hybrid DFT (HSE06) predicts that CoNiCu6 [P3m1] has a density of states within about 0.2 eV of the Fermi level of 0.255 states/eV per atom, a spin polarisation near the Fermi level of -6.18 % and a largest spin moment on one atom of 2.113 μB.

DFT (r2SCAN) gives the (111) surface of Ca6Mg2O [Fm-3m] (11.7 Å film) a surface energy of 0.64 J/m².

hybrid DFT (HSE06) predicts that the (010) surface of Ca2PtP [Amm2] (4.3 Å film) (remark: doubtful: it includes the strain energy of another functional's geometry) has a surface energy of 0.78 J/m².

MS0 predicts that HgZn2Se2Te(11-20) [P3m1] (film thickness 6.3 Å) (remark: doubtful: it includes the strain energy of another functional's geometry) has a surface energy of 0.26 J/m².

PET-OMAD-S (machine-learned potential) predicts that Al_In (8-fold site) in IrIn3 [P42/mnm] (substitution level 1/24) has a substitution energy of -0.34 eV.

hybrid DFT (HSE06) gives Li substituting for Si (site 3 of 5) in 15R-SiC [R3m] (1 in 35) a substitution energy of 6.11 eV.

mBEEF predicts that Fe2ZnAl [I-4m2] (remark: doubtful: it includes the strain energy of another functional's geometry) has an energy of formation of -0.16 eV per atom.

DFT (r2SCAN) gives a neutral Co vacancy in NbCoAs [Pnma] (24-atom cell) a density of states within about 0.4 eV of the Fermi level of 0.661 states/eV per atom.

DFT (r2SCAN) gives Sr3CaPd4P4 [Pmm2] an elastic Debye temperature of 306.9 K.

DFT (PBEsol) gives Sc2Co3Al(10-10) [P63/mmc] (film thickness 8.7 Å) a computed band gap of 0.00 eV.

WC gives Cu4ZnCdPb2Te8 [Amm2] a density of states within about 0.4 eV of the Fermi level of 0.373 states/eV per atom.

hybrid DFT (HSE06) predicts that P_Se (site 2 of 2) in La8GeSe7 [I4/mmm] (substitution level 1/14) has a density of states within about 0.4 eV of the Fermi level of 0.404 states/eV per atom.

rVV10 predicts that Ge_Nb in cubic BaNbO3 (substitution level 1/8) (remark: doubtful: it includes the strain energy of another functional's geometry) has a substitution energy of 4.11 eV.

SevenNet-l3i5 (machine-learned potential) predicts that Ru_W in WAl5 [P6322] (substitution level 1/6) has a substitution energy of -0.64 eV.

DFT (r2SCAN) gives a neutral Sc-on-La antisite (site 2 of 2) in La3Y12Sc [P4/mmm] (32-atom cell) a mean outward shift of the defect site's first shell of neighbours of -0.064 Å and a largest shift of a host atom of 0.116 Å.

DFT (PBEsol) gives Cd_Ga (site 1 of 4) in InGa4BP6 [P1] (substitution level 1/8) a computed widest gap near the Fermi level of 0.372 eV and a computed gap between filled and empty levels of 0.000 eV.

MACE-MPA-0 (machine-learned potential) gives Ti8C2N(001) [C2/m] (film thickness 13.4 Å) a surface energy of 1.87 J/m².

MS1 gives a (100)-oriented film of HfTi2Al2 (~7 Å thick, indexed on the ordered crystal's axes, outermost Al replaced by Mg) a spin polarisation near the Fermi level of 8.03 % and a largest spin moment on one atom of 0.938 μB.

r²SCAN+rVV10 predicts that Re substituting for Mn in Mn4Ir7Ge6 [Im-3m] (1 in 8) (remark: not the ground state; doubtful: it includes the strain energy of another functional's geometry) has a substitution energy of 2.26 eV.

DFT (r2SCAN) gives ordered In0.2Al0.8N [I-4] a computed smallest direct gap of 3.360 eV. As measured, In0.2Al0.8N (alloy, P63mc) has a band gap of 4.24 eV (film, along c, 300 K, spectroscopic ellipsometry).

DFT (r2SCAN) predicts that Pb_Nb (site 1 of 3) in Zr3Nb3C2N4 [P4mm] (substitution level 1/12) has a lattice constant a of 3.214 Å, a lattice constant c of 13.77 Å, a mean distance from the doped site to its 6 nearest neighbours of 2.422 Å and a change in volume per atom of 2.136 %.

r²SCAN+rVV10 predicts that MgLa2Y(100) [I-4m2] (film thickness 4.9 Å) has a density of states within about 0.2 eV of the Fermi level of 1.450 states/eV per atom.

DFT (LDA) predicts that Pb_Ga (next to 4 As) in InGa4P2As3 [I-4m2] (substitution level 1/20) has a computed gap between filled and empty levels of 0.000 eV.

DFT (PBEsol) predicts that Mn4Co8Pb3Sb [Pm-3m] has an energy of formation of 0.15 eV per atom.